Computed values

Task: estimate the RPBE result for tetragonal NiPt (space group P4/mmm) (in the NiFe lattice).
Answer: magnetic moment 0.40 μB per atom
As measured, unstrained Ni0.5Pt0.5 (alloy, Fm-3m) has a saturation moment per atom of 0.22 μB (average moment per atom).

Q: What does DFT-PBEsol give for YPdSb (space group F-43m) (on the lattice of YNiSb)?
A: The shear modulus (Hill average) is 64.52 GPa, the Young's modulus (Hill average) is 170.9 GPa, the elastic constant C11 is 247.9 GPa, the elastic constant C12 is 119.9 GPa and the elastic constant C44 is 64.87 GPa.

Q: What does PBE+D2 give for hexagonal AlBNP (space group P-6m2) (remark: doubtful)?
A: The mean electronic relative permittivity is 11.30.

Q: What does r2SCAN+D4 give for CaSrO4 (space group C2/m) (remark: doubtful)?
A: The hole mass (harmonic mean over directions) is 1.403 m_e.

Q: What does DFT-PBE give for cubic Ti4C3N (space group Pm-3m)?
A: The density of states within about 0.2 eV of the Fermi level is 0.219 states/eV per atom.

Task: estimate the MACE-MPA-0 (machine-learned potential) result for trigonal SnGe2 (space group P3m1).
Answer: formation energy 0.04 eV per atom

Q: What does PBEsol+U give for a 2D sheet of SnGeRhVTe6 (both in-plane lattice constants changed by +2.4%)?
A: The magnetic moment is 0.20 μB per atom.

Q: What does LDA (VWN) give for a 2D sheet of ordered In0.5Ga0.5O?
A: The calculated smallest direct gap is 1.560 eV.

Task: estimate the MACE-MPA-0 (machine-learned potential) result for hexagonal LaIr3Ge2 (space group P6/mmm) (uniaxially strained by +3% along [1-100]).
Answer: lowest optical phonon at the zone centre (negative if imaginary) 44.96 cm⁻¹

Task: estimate the PBE+U result for MgMn2V2O8 (space group Amm2).
Answer: formation energy -2.39 eV per atom

Task: estimate the PET-MAD-S 1.6 (machine-learned potential) result for trigonal CsRbZrF6 (space group P3m1).
Answer: shear modulus (Hill average) 13.28 GPa, Young's modulus (Hill average) 34.28 GPa, elastic constant C11 46.50 GPa, elastic constant C12 21.31 GPa, elastic constant C13 17.59 GPa and elastic constant C33 41.24 GPa

Task: estimate the PBE+D3(BJ) result for rhombohedral WSSe (space group R3m).
Answer: volume 18.6 Å³ per atom

Q: What does DFT-PBEsol give for Zn2SSe (space group R3m)?
A: The density is 4.827 g/cm³, the mean distance to the nearest neighbour is 2.350 Å, the lattice constant a is 3.888 Å, the lattice constant c is 19.07 Å and the mean distance from the Zn site to its 4 nearest neighbours is 2.383 Å.

Task: estimate the SevenNet-l3i5 (machine-learned potential) result for Zr3NbO8 (space group Pmmm) (remark: without LO-TO splitting).
Answer: highest zone-center phonon 619 cm⁻¹

Q: What does DFT-HSE06 give for rhombohedral ordered HgSe0.25Te0.75 (space group R3m) (uniaxially strained by -0.5% along [0001])?
A: The calculated band gap is 0.00 eV.

Q: What does DFT-r2SCAN give for trigonal TaMo2CrN4 (space group P3m1) (at 6 GPa) (remark: doubtful)?
A: The calculated band gap is 0.00 eV.